First-principles data

Within r2SCAN, tetragonal SiO2 in I-42d, tetragonal (remark: without LO-TO splitting) is found to have a maximum zone-center phonon frequency (no LO-TO splitting) of 1131 cm⁻¹. Measurements on SiO2 (rutile (stishovite), P42/mnm) find a highest zone-centre phonon of 967 cm⁻¹ (Raman scattering).

zinc-blende GaAs in F-43m was studied in r2SCAN, where its electron Fröhlich parameter αe equals 0.056, its Eb (electron polaron) equals 2.0 meV, its conduction-band polaron mass equals 0.053 m_e, its Fröhlich α (holes) equals 0.147, its hole polaron stabilization energy equals 5.2 meV and its m_pol (holes) equals 0.40 m_e.